NdLaCo$_{10}$ [#47], -0.5% biaxial strain in the (100) plane
functional: DFT-PBE
mean atomic volume: 14.2 Å³/atom

BeTe$_2$ [#205]
functional: PET-OMat-S+D3(BJ) (machine-learned potential)
bulk modulus B: 59 GPa

half-Heusler HfNiSi, -0.75% biaxial strain in the (001) plane
functional: DFT-PBE
strain energy: 1.774 meV/atom
mean biaxial stress (tension positive): -2.283 GPa

CdHfBr$_6$ [#146]
functional: DFT (LDA)
m$_h$* (harmonic average over directions): 0.697 m₀

Li$_2$TaPO$_6$ [#148]
functional: r2SCAN+rVV10
calculated direct gap E$_g$,dir: 4.283 eV

Ti2SiGe [Pmmm]
functional: DFT-PBEsol
formation energy: -0.56 eV per atom

WMo2VS8 [P3m1], +3% uniaxial strain along [11-20], other dimensions held
functional: PBE+D3(BJ)
calculated band gap: 0.00 eV

HfWN$_2$ [#174], +1.5% biaxial strain in the (0001) plane
functional: DFT-PBE
calculated band gap: 0.00 eV

Cu$_2$ZnSnO$_4$ [#99]
functional: rev-vdW-DF2
lattice constant a: 3.867 angstrom
unit-cell edge length c: 7.752 angstrom
density: 5.374 g/cc
mean distance to the closest neighbouring atom: 2.001 angstrom

ZrNbN$_2$ [#59]
functional: LAK
electronic DOS in a window of about ±0.4 eV centered on the Fermi energy: 0.334 states/eV per atom

Sn$_3$PbSeS$_3$ [#74]
functional: SevenNet-l3i5 (machine-learned potential)
S-wave velocity of the polycrystalline material: 1.957 km s⁻¹
Debye temperature from elastic constants: 219.6 K

HfZr2VN4 [Pmm2], spins alternating (001) planes
functional: DFT-PBE
density: 8.549 g/cc
mean distance to the closest neighbouring atom: 2.210 angstrom

MgZn7O8 [Cm], +3% uniaxial strain along [100]
functional: PBE+D3(BJ)
mean atomic volume: 12.2 Å³/atom

Co [Fm-3m]
functional: DFT-PBEsol
electronic DOS in a window of about ±0.2 eV centered on the Fermi energy: 1.145 states/eV per atom
average electron speed at the Fermi level: 3.726 10⁵ m/s
spin polarization near E$_F$: -73.67 %
polycrystalline shear modulus in the Voigt-Reuss-Hill approximation: 118.0 GPa
Young's modulus E in the Hill approximation: 305.4 GPa
elastic stiffness constant C$_{11}$: 341.0 GPa
experiment: Young's modulus 199.7 GPa (β (fcc), 298 K), C11 225 GPa (298 K); Co (P63/mmc): shear modulus 76.532 GPa

ordered Sc$_{0.5}$In$_{0.5}$N [#166]
functional: DFT-PBEsol
lattice constant a: 3.250 angstrom
unit-cell edge length c: 15.56 angstrom
density: 6.575 g/cc
mean distance to the closest neighbouring atom: 2.261 angstrom

AlB$_5$N$_6$ [#189], at 1 GPa
functional: HSE06@PBE
calculated band gap: 5.23 eV

Sr2ScTaO6 [C2/c]
functional: MACE-MPA-0 (machine-learned potential)
remark: without LO-TO splitting
highest Γ-point phonon frequency: 790 cm^-1

Cu$_2$AlGaS$_4$ [#164]
functional: PBEsol0
calculated direct gap E$_g$,dir: 2.511 eV

TiReS$_3$Se [#156]
functional: PBE+D3(BJ)
remark: doubtful
electronic DOS in a window of about ±0.4 eV centered on the Fermi energy: 0.541 states/eV per atom
spin polarization near E$_F$: 14.90 %

Ti$_2$NBr [#187]
functional: WC
electronic DOS in a window of about ±0.2 eV centered on the Fermi energy: 0.637 states/eV per atom
average electron speed at the Fermi level: 2.528 10⁵ m/s

PdNiGeSi [#25], at 4.5 GPa
functional: WC
electronic DOS in a window of about ±0.2 eV centered on the Fermi energy: 0.307 states/eV per atom
average electron speed at the Fermi level: 6.166 10⁵ m/s

NaMo6Se8 [R-3], +1% biaxial strain in the (10-10) plane
functional: MACE-MPA-0 (machine-learned potential)
mean atomic volume: 21.7 Å³/atom
experiment: unstrained NaMo6Se8 (R-3): volume 20.66 Å³/atom (300 K, diffraction)

LiPt$_2$Sn [#194], -0.75% biaxial strain in the (0001) plane
functional: DFT-r2SCAN
remark: doubtful
electronic DOS in a window of about ±0.2 eV centered on the Fermi energy: 0.350 states/eV per atom

Fe2CoNiB4 [Pm], -1% biaxial strain in the (100) plane
functional: DFT-PBEsol
electronic DOS in a window of about ±0.2 eV centered on the Fermi energy: 0.490 states/eV per atom
spin polarization near E$_F$: -58.15 %
largest atomic spin magnetic moment: 0.680 μB
strain energy: 2.414 meV/atom
mean biaxial stress (tension positive): -5.278 GPa